| Formula | Symmetry | Case | Theory | Remark | Result | expt. |
|---|---|---|---|---|---|---|
| tantalum germanide (Ta3Ge) | I-4 | -1.5% isotropic strain within the (001) plane | PET-OMAD-S (machine-learned potential) | - | average volume per atom 16.7 Å3/atom | - |
| Sc2C3N6 | R-3c | at 2.5 GPa | PBEsol | doubtful | reciprocal of the direction-averaged inverse hole effective mass 1.563 m_e | - |
| rubidium thallium arsenide (Rb2TlAs) | Amm2 | - | v2-sregTM | - | calculated E_gap 0.30 eV | - |
| scandium hafnium zirconium nitride (ScHfZr2N4) | P2/m | - | SevenNet-l3i5 (machine-learned potential) | - | average volume per atom 11.9 Å3/atom | - |
| TaCu intermetallic | P2_1/m | - | PBEsol | doubtful: it relaxed to a cell whose proportions differ from the given one's by over 8% | transverse wave speed cT in a polycrystalline solid 2.054 km s⁻¹; ΘD (elastic) 282.1 K | - |
| CrPt6In | P4/mmm | - | PBEsol+SOC | - | DOS near EF (about ±0.2 eV) 1.025 states/eV per atom; largest local spin magnetic moment μ_spin 2.426 μB; magnitude of the largest atomic orbital magnetic moment 0.141 μB | - |
| Ru4PdGa5 intermetallic | P4/mmm | - | r2SCAN+SOC | - | E_f -0.41 eV per atom | - |
| Nb3Rh intermetallic | Cmcm | - | r2SCAN+SOC | - | average volume per atom 16.8 Å3/atom | Nb3Rh (Pm-3n): volume 16.73 Å³/atom (diffraction) |
| TiRhPtCu intermetallic | Pmmm | - | PBEsol | - | bulk elastic modulus 232 GPa | - |
| TiIr intermetallic | P4/mmm | uniaxial [001] strain of -2.4% | OFR2 | - | DOS near EF (about ±0.2 eV) 0.936 states/eV per atom; mean Fermi velocity ⟨vF⟩ 4.175 10⁵ m/s; axial stress under uniaxial loading (tensile positive) -5.367 GPa | - |
| Sr4PbS5 | I4/m | - | PBEsol | - | reciprocal of the direction-averaged inverse hole effective mass 0.407 m_e | - |
| MnAu9Co2 intermetallic | P4/mmm | - | r2SCAN | doubtful: it includes the strain energy of another functional's geometry | E_f 0.07 eV per atom | - |
| Cs2SbF6 | Fm-3m | - | mBEEF | - | average volume per atom 22.8 Å3/atom | - |
| barium nitride (Ba3N) | Cmme | - | LDA | - | DOS near EF (about ±0.2 eV) 1.142 states/eV per atom | - |
| AuZn2 | Immm | - | PBEsol | - | E_f -0.18 eV per atom | - |
| ditantalum nitride | P-31m | -0.75% isotropic strain within the (0001) plane | PBEsol | - | DOS near EF (about ±0.2 eV) 0.347 states/eV per atom; strain energy 2.247 meV per atom; mean in-plane normal stress in the tension-positive convention -3.469 GPa | - |